First-principles data

Na3TlLa3YSe8 in R-3m; r2SCAN meta-GGA; D_calc: 5.06 g/cm³; energy relative to the most stable decomposition products: 14 meV/atom; atomisation energy per atom: 4.50 eV atom⁻¹
Y₇CdF₂₃ in #6; r2SCAN meta-GGA; self-trapping energy EST of a hole: 1.68 eV; ε_STH − ε_VBM: 3.72 eV
PbTeO₄ in #15; HSE06 hybrid DFT; calculated minimum direct energy gap: 3.28 eV; bandgap calculated with spin–orbit coupling (SOC): 3.12 eV
Ca₂Al₂Ge₂Te in #194; r2SCAN meta-GGA; modulus of rigidity (G): 41 GPa; Young's modulus of elasticity: 100 GPa
La₁₂OCl₃₄ in #6, site: La5; an estimate of Ce³⁺'s light (PBEsol ΔSCF and a learned potential's force constants); estimated Ce³⁺ Stokes shift: 0.13 eV; predicted full width at half maximum of each of the two Ce³⁺ emission sub-bands at 300 K: 141 meV
VO₂F in #14; r2SCAN+rVV10; magnetic moment: 0.00 μB/atom
Au₃Al₈ in #65, (021) surface; r2SCAN meta-GGA; E_surf: 1.08 J/m²
Ir₂W₃O₁₂ in #35; r2SCAN meta-GGA; D_calc: 9.45 g/cm³; energy relative to the most stable decomposition products: 160 meV/atom; atomisation energy per atom: 5.97 eV atom⁻¹